Computed values

crystal; symmetry; case; measured; theory; remark; result
CdZn3W4O16; P2; +2% biaxial strain in the (100) plane, other dimensions held; -; r2SCAN meta-GGA; without LO-TO splitting; highest-frequency Γ mode without LO–TO splitting 887 cm⁻¹
Zr2S; #194; [0001] axis strained uniaxially by +0.75%; -; GFN1-xTB (tight binding); -; "average DOS within approximately ±0.2 eV of the Fermi level 4.050 states/eV per atom; E_strained − E_unstrained 0.820 meV per atom; σ_uniaxial (tensile > 0) 0.780 GPa"
HfSnSe3Te; #156; -; -; HSE06 hybrid DFT; doubtful: it includes the strain energy of another functional's geometry; formation energy -0.8 eV atom⁻¹
CsAgCl2; R-3m; -; -; r2SCAN meta-GGA; without LO-TO splitting; highest-frequency Γ mode without LO–TO splitting 323 cm⁻¹
Mg3NbSbO8; #160; -; -; DFT (PBEsol); -; "G_VRH 54.74 GPa; isotropic Young's modulus in the Voigt–Reuss–Hill (VRH) scheme 141.7 GPa; ω_max(Γ) of the simulation cell 849.7 cm⁻¹; energy of mixing ΔE_mix (reference states: Mg3Sb2O8 and Mg3Nb2O8, both in space group R-3m) -1.198 meV per atom; Poisson's ratio νH in the Hill approximation 0.294; longitudinal sound speed in the polycrystalline material 6.502 km/s"
HgZn7S6Se2; P3m1; -; -; DFT (PBEsol); -; formation energy -0.7 eV atom⁻¹
Pd10ZnAg; #12; -; -; DFT (PBEsol); -; incompressibility 190 GPa
ZrPtSSe3; #156; -; -; HSE06+D3(BJ); doubtful: the gap is so narrow that the bands may be crossed or inverted; computed electronic band gap 0.1 eV
cubic perovskite BaNbO3; #221; -; volume = 13.18 Å³/atom (diffraction); DFT (PBEsol); -; volume 14 Å^3/atom
BaZrO3; #167; -; BaZrO3 (cubic, Pm-3m): density = 6.26 g/cm³ (theoretical (X-ray) density); DFT (PBEsol); -; "volumetric mass density 6.294 g cm⁻³; average distance from each atom to its closest neighbor 2.236 Å; a-axis lattice constant 5.914 Å; c 14.45 Å; average Ba-site bond length (6 nearest neighbors) 2.877 Å"
Sn2GeSi9; #156; +2.4% uniaxial deformation along [0001], cell otherwise fixed; -; DFT-LDA; -; computed electronic band gap 0.0 eV
Y3AlN; #221; -; -; DFT (PBEsol); -; "wavenumber of the lowest-lying optical phonon at the Brillouin zone centre (negative if imaginary) 140.9 cm⁻¹; EPC constant λ 0.206; 300 K electron mean free path 10.13 nm"
Ga2Al3P5; #119; -; -; GFN1-xTB (tight binding); -; wavenumber of the lowest-lying optical phonon at the Brillouin zone centre (negative if imaginary) 72.64 cm⁻¹
Zr4GeSi; #97; -; -; SG4; -; volume 19 Å^3/atom
Cu2Al2SeS3; #5; -; -; r2SCAN meta-GGA; -; volume 19 Å^3/atom
RhNi; #123; -; -; PBEsol+DMFT; -; "largest lasting magnetic moment of any d shell in the paramagnetic regime 0.197 μ_B; maximum instantaneous local moment of a d shell 1.267 μ_B; quasiparticle mass enhancement factor m*/mb 1.495"
Lu2Pd2Ge; Immm; -; -; SCAN; -; average DOS within approximately ±0.2 eV of the Fermi level 0.546 states/eV per atom
YIrInGa4; #123; -; -; DFT (PBEsol); -; room-temperature resistivity 17 uOhm cm
Cs3Ga3SbAs2H3; #146; -; -; DFT (PBEsol); -; volume 25 Å^3/atom
Cu3AgCl4; #121; under biaxial strain of -1.6% in the (001) plane; -; evGW@r2SCAN; -; computed electronic band gap 2.2 eV
ZrSb2; #140; -; -; DFT (PBEsol); doubtful; "Drude ħω_p (c-axis component) 1.655 eV; ρλ along the c-axis 77.36 10⁻¹⁶ Ω m²"
Y2ScRh3Ni3In3; #44; under biaxial strain of +0.5% in the (010) plane; -; DFT (PBEsol); -; wavenumber of the lowest-lying optical phonon at the Brillouin zone centre (negative if imaginary) 55.04 cm⁻¹
ZrAu3; #139; -; -; HISS; -; volume 18 Å^3/atom
TaGaB; #11; -; -; SG4; -; average DOS within approximately ±0.4 eV of the Fermi level 0.355 states/eV per atom
InGa4AlP6; #156; -; -; r2SCAN meta-GGA; -; volume 21 Å^3/atom
Ba4SrO5; #87; -; -; AK13; -; directional harmonic mean hole mass ⟨1/mh*⟩⁻¹ 1.116 m_0
CsMgAuSe2; #67; -; -; r2SCAN meta-GGA; -; "average ε∞ 4.658; direction-averaged n(0) 2.158"
Ga4SbAsBi2; #82; -; -; DFT (PBEsol); without LO-TO splitting; highest-frequency Γ mode without LO–TO splitting 233 cm⁻¹
PtNO2F6; #65; under 3 GPa; -; r2SCAN+D3(BJ); -; volume 12 Å^3/atom
K2TlAsBr6; R3; -; -; DSH; -; computed min. direct gap 3.018 eV
LaRhAsO; P4/nmm; -; -; r2SCAN+rVV10; -; volume 18 Å^3/atom
Ba4N2HCl; R-3m; -; -; MACE-MPA-0 (machine-learned potential); -; formation energy -1.0 eV atom⁻¹